According to LDA, Ni4GeSi3 (space group R3) (-2.4% biaxial strain in the (0001) plane) has a calculated band gap of 0.0 eV. According to rev-vdW-DF2, Sn2OF2 (space group C2/m) (-1.6% biaxial strain in the (100) plane) has a lattice parameter a of 9.328 Å, a unit cell dimension b of 7.779 Å, a c-axis length of 5.096 Å, a density of 5.284 g/cm^3, a mean distance to the closest neighbouring atom of 2.137 Å and a shortest O–X distance (X in the first shell) of 2.078 Å. In experiments on Sn2OF2 (C2/m), a = 9.296, b = 8.076, c = 5.074 Å (diffraction structure determination, on the paper's own axes). In experiments on unstrained Sn2OF2 (C2/m), the density is 5.11 g/cm³ (single crystal, measured density). According to r2SCAN, ordered Sn<sub>0.0625</sub>Ge<sub>0.0625</sub>Si<sub>0.875</sub> (space group Amm2, orthorhombic) has a calculated direct gap E<sub>g</sub>,dir of 0.831 eV. According to PET-OMAD-S (machine-learned potential), Zr<sub>10</sub>CrSb<sub>5</sub> (space group I422, tetragonal) has an atomic volume of 21 Å³ per atom. At the PBE+SOC level, tungsten phosphide (space group P-6m2, hexagonal) shows a formation enthalpy of -0.4 eV per atom. At the PBE+D3(BJ) level, ordered MoSe<sub>0.25</sub>Te<sub>1.75</sub> (space group Pm, monoclinic) shows a lattice parameter a of 6.314 Å, a unit cell dimension b of 3.425 Å, a c-axis length of 13.17 Å, a density of 7.952 g/cm^3, a mean distance to the closest neighbouring atom of 2.677 Å and a β angle of the conventional unit cell of 96.13 °. According to PBE, ordered Sn<sub>0.5</sub>Si<sub>0.5</sub>O<sub>2</sub> (space group Cmmm, orthorhombic) has an atomic volume of 10 Å³ per atom. According to HSE06, ordered CdS<sub>0.5</sub>Se<sub>0.5</sub> (space group P-6m2, hexagonal) (-1.2% biaxial strain in the (0001) plane) has a calculated direct gap E<sub>g</sub>,dir of 0.667 eV. According to PBEsol, alpha-Al2O3 (space group R-3c) (at 15 GPa) has a lattice parameter a of 4.695 Å, a c-axis length of 12.77 Å, a density of 4.169 g/cm^3 and a mean distance to the closest neighbouring atom of 1.829 Å. When Al2O3 (hexagonal, R-3c) at ambient pressure is measured, the density is 4 g/cm³. When Al2O3 (sapphire, R-3c) at ambient pressure is measured, a = 4.758 Å. According to PBE, mercurous molybdate (space group I4/mmm, tetragonal) has a density of 8.717 g/cm^3, a mean distance to the closest neighbouring atom of 2.141 Å, a lattice parameter a of 3.794 Å and a ⟨d⟩ from the Mo site to its 4 NNs of 1.897 Å. According to PBEsol, MnFeCo<sub>3</sub>Ni<sub>3</sub> (space group P-4m2, tetragonal) (+1.2% biaxial strain in the (001) plane) has a lattice parameter a of 3.553 Å, a c-axis length of 6.776 Å, a density of 8.999 g/cm^3, a mean distance to the closest neighbouring atom of 2.441 Å, a shortest Ni–X distance (X in the first shell) of 2.449 Å and a longest Ni–X distance (X = first-shell neighbor) of 2.513 Å. At the PBE+D3(BJ) level, ordered MoSSe<sub>0.5</sub>Te<sub>0.5</sub> (space group P3m1, trigonal) (+3% biaxial strain in the (0001) plane, other dimensions held) shows a ΔE vs. the undeformed cell of 23.52 meV atom⁻¹ and a direction-averaged in-plane stress σ<sub>ip</sub> (positive for tension) of 6.293 GPa. At the PBE level, Pb<sub>4</sub>C<sub>3</sub>Ge (space group P-4m2, tetragonal) (+2% biaxial strain in the (001) plane) shows a calculated band gap of 0.0 eV. According to PBE, V<sub>6</sub>BiSb (space group P-6m2, hexagonal) (+3% biaxial strain in the (11-20) plane, other dimensions held) has a mean distance to the closest neighbouring atom of 2.542 Å, a shortest Sb–X distance (X in the first shell) of 2.841 Å and a longest Sb–X distance (X = first-shell neighbor) of 3.037 Å. According to Stillinger-Weber (force field), Cd3HgSe4 (space group P-43m) (remark: without LO-TO splitting) has an ω<sub>max</sub>(Γ) of 252 cm-1. According to rev-vdW-DF2, PbCdO2 (space group P4/nmm) has an atomic volume of 17 Å³ per atom. At the r2SCAN+rVV10 level, Ti<sub>2</sub>CoAuP<sub>2</sub> (space group Pmn2<sub>1</sub>, orthorhombic) (remark: doubtful: it includes the strain energy of another functional's geometry) shows a formation enthalpy of -0.7 eV per atom. At the PBEsol level, aluminum selenide (space group R3, rhombohedral) (+2.25% biaxial strain in the (0001) plane) shows a hole eff. mass (directional harmonic avg.) of 1.299 mₑ, a ΔE vs. the undeformed cell of 6.381 meV atom⁻¹ and a direction-averaged in-plane stress σ<sub>ip</sub> (positive for tension) of 1.856 GPa. According to HSE06@PBE, hexagonal boron nitride (+3.6% uniaxial strain along [1-100], other dimensions held) has a calculated direct gap E<sub>g</sub>,dir of 4.657 eV. When BN (hexagonal (h-BN), P63/mmc) is measured, the smallest direct gap is 6.4 eV (film, 300 K, photocurrent spectroscopy). According to optB86b-vdW, TiTaNb<sub>2</sub>N<sub>4</sub> (space group P4/mmm, tetragonal) has an atomic volume of 11 Å³ per atom. At the PBE level, a nanosheet of InSbTe<sub>3</sub> (+3.2% biaxial strain in its plane) (remark: doubtful) shows an electron affinity of 5.0 eV. At the optB88-vdW level, ordered Ba<sub>0.5</sub>Sr<sub>0.5</sub>TiO<sub>3</sub> (space group Fm-3m, cubic) (+3.38% shear strain between [001] and [110]) shows a hole eff. mass (directional harmonic avg.) of 1.174 mₑ, a ΔE vs. the undeformed cell of 5.544 meV atom⁻¹ and a shearing stress of 4.157 GPa. According to MACE-MPA-0 (machine-learned potential), RbLi6BiO6 (space group R-3m) has a G<sub>VRH</sub> of 52.74 GPa, a VRH-averaged elastic modulus E of 132.2 GPa, a c<sub>11</sub> of 159.6 GPa, a c<sub>12</sub> of 61.87 GPa, a c<sub>13</sub> of 42.22 GPa and a c<sub>33</sub> of 191.3 GPa. According to HSE06@PBE, ordered Ga<sub>1.5</sub>Al<sub>0.5</sub>O<sub>3</sub> (space group Cm, monoclinic) (-0.75% uniaxial strain along [001]) has a calculated direct gap E<sub>g</sub>,dir of 4.282 eV. Measurements on Ga1.5Al0.5O3 (alloy, monoclinic beta, C2/m) find a band gap of 5.15 eV (film, XPS energy loss onset). At the GW (G₀W₀@LDA) level, KSr2AsI2 (space group P-6m2) (on the lattice of RbSr2AsI2) shows a calculated direct gap E<sub>g</sub>,dir of 1.448 eV. At the Stillinger-Weber (force field) level, wurtzite cadmium telluride (+3% biaxial strain in the (0001) plane, other dimensions held) shows a ΔE vs. the undeformed cell of 12.50 meV atom⁻¹ and a direction-averaged in-plane stress σ<sub>ip</sub> (positive for tension) of 1.851 GPa. According to LAK, Zr2CN (space group R-3m) has a density of states within about 0.2 eV of the Fermi energy of 0.232 states/eV per atom and an average band velocity magnitude at E<sub>F</sub> of 8.770 10⁵ m/s. At the PET-OMat-S (machine-learned potential) level, PtPdSi<sub>2</sub> (space group P2<sub>1</sub>/m, monoclinic) (-1.5% uniaxial strain along [100]) shows an atomic volume of 15 Å³ per atom. According to PBE, RbCuMnS<sub>2</sub> (space group I-4m2, tetragonal) (-1.5% biaxial strain in the (001) plane) has an atomic volume of 22 Å³ per atom. At the PBE level, TaCo<sub>2</sub> (space group Fd-3m, cubic) shows a magnetic moment of 0.2 μ_B/atom. According to PBEsol, FeCo2 (space group C2/m) (+1.5% uniaxial strain along [001]) has a lattice parameter a of 10.72 Å, a unit cell dimension b of 2.474 Å, a c-axis length of 5.000 Å, a density of 8.959 g/cm^3, a mean distance to the closest neighbouring atom of 2.444 Å and a shortest Co–X distance (X in the first shell) of 2.433 Å. According to r2SCAN+rVV10, indium monosulfide (space group C2/m, monoclinic) has an atomic volume of 23 Å³ per atom. Experimentally, InS (Pnnm) has a volume of 23.29 Å³/atom (diffraction).